First-principles data

Task: estimate the GFN1-xTB (tight binding) result for Si2GeSn (Pmm2).
Answer: volume 25 Å³ per atom

Task: estimate the DFT-PBE result for a freestanding sheet of MoO6W (-2.4% uniaxial strain along the shortest lattice vector).
Answer: transverse strain in the plane 0.602 %

Task: estimate the DFT (LDA) result for rhombohedral InO3Sc (R32).
Answer: energy of formation -2.8 eV per atom

Task: estimate the DFT-r2SCAN result for tetragonal GeSi7 (I-42m).
Answer: elastic constant C33 164.2 GPa, elastic constant C44 81.16 GPa, Poisson's ratio (Hill average) 0.211, Vickers hardness (empirical estimate) 10.26 GPa, longitudinal speed of sound in a polycrystal 8.231 km/s and transverse speed of sound in a polycrystal 4.984 km/s

Q: What does MACE-MPA-0+D3(BJ) (machine-learned potential) give for monoclinic GaInO3 (C2/m)?
A: The energy of formation is -1.9 eV per atom.

Q: What does EAM (force field) give for L12 Co3Ta (pressurized to 5 GPa)?
A: The enthalpy relative to the R-3m structure is 5.21 meV/atom.

Q: What does DFT-r2SCAN give for monoclinic GeO6Ti2 (C2) (remark: doubtful)?
A: The hole mass (harmonic mean over directions) is 4.153 m_e.

Task: estimate the DFT-r2SCAN result for monoclinic Hf3N7Zr4 (C2/m).
Answer: density of states within about 0.4 eV of the Fermi level 0.312 states/eV per atom

Q: What does DFT-PBE give for tetragonal Ag2PbSe4Sn (I-4) (+3.38% [110]/[001] shear strain)?
A: The energy relative to the unstrained cell is 0.049 meV/atom and the shear stress is 0.021 GPa.

Task: estimate the DFT-PBE result for rhombohedral MoNaO3 (R-3c) (initially R-3c) (remark: doubtful: it includes the strain energy of another functional's geometry).
Answer: energy of formation -2.0 eV per atom

Q: What does DFT-PBE give for orthorhombic VW (Cmmm) (-4.5% (001) biaxial strain)?
A: The lattice constant a is 2.958 Å, the lattice constant b is 4.251 Å, the lattice constant c is 4.513 Å, the density is 13.74 g/cm³, the mean distance to the nearest neighbour is 2.589 Å and the shortest distance from W to its first shell of neighbours is 2.589 Å.

Q: What does BLYP give for Ga3Sn (Cm) (remark: without LO-TO splitting)?
A: The top optical phonon is 180 cm⁻¹.

Task: estimate the DFT-r2SCAN result for a sheet of ZrMo2O8.
Answer: ionization potential 9.2 eV

Task: estimate the DFT-PBEsol result for rhombohedral B2NP (R3m) (+0.8% (11-20) biaxial strain).
Answer: volume 9 Å³ per atom

Q: What does DFT-PBEsol give for orthorhombic B4V3 (Immm) (ε_biax = +2% in the (010) plane, all other strains zero)?
A: The density of states within about 0.2 eV of the Fermi level is 0.420 states/eV per atom, the energy relative to the unstrained cell is 15.15 meV/atom and the mean in-plane stress, positive in tension is 14.05 GPa.

Task: estimate the DFT-PBEsol result for K2Zn6O7 (P42/mnm) (+0.75% biaxial strain in the (100) plane).
Answer: energy relative to the unstrained cell -0.438 meV/atom and mean in-plane stress, positive in tension 0.814 GPa

Q: What does HSEsol give for rock-salt ScN (Fm-3m)?
A: The calculated band gap is 0.9 eV.
Experiment gives ScN (Fm-3m) a band gap of 0.9 eV.

Task: estimate the DFT-PBE result for rhombohedral CGeSi2 (R3m).
Answer: density of states within about 0.2 eV of the Fermi level 0.183 states/eV per atom

Q: What does PBE+D3(BJ) give for monoclinic Bi2O4RbTl (C2) (+2% strain along the [100] axis, no transverse cell relaxation) (remark: doubtful)?
A: The hole mass (harmonic mean over directions) is 2.022 m_e.

Task: estimate the WC result for cubic AlFe2V (Fm-3m) (+1% (110) biaxial strain).
Answer: lowest optical phonon at the zone centre (negative if imaginary) 216.6 cm⁻¹

Task: estimate the PET-MAD-S 1.6 (machine-learned potential) result for monoclinic BaH6Hf (C2/m).
Answer: volume 10 Å³ per atom

Task: estimate the DFT-PBEsol result for gamma AlTi.
Answer: lattice constant a 2.797 Å, lattice constant c 4.031 Å, density 3.942 g/cm³, mean distance to the nearest neighbour 2.797 Å, shortest distance from Ti to its first shell of neighbours 2.797 Å and longest distance from Ti to its first shell of neighbours 2.824 Å
As measured, AlTi (L1_0, P4/mmm) has a density of 3.89 g/cm³. As measured, AlTi (tetragonal P4/mmm) has a = 2.831, c = 4.067 Å (phase in multiphase Ta-doped Ti-Al alloy, XRD Rietveld refinement).

Q: What does MS2 give for trigonal Te (P3_121)?
A: The volume is 33 Å³ per atom.
Experiment gives it a volume of 33.77 Å³/atom (diffraction).

Q: What does revPBE give for monoclinic Ge5Si4Sn (Cm) (remark: doubtful: it includes the strain energy of another functional's geometry)?
A: The energy of formation is 0.1 eV per atom.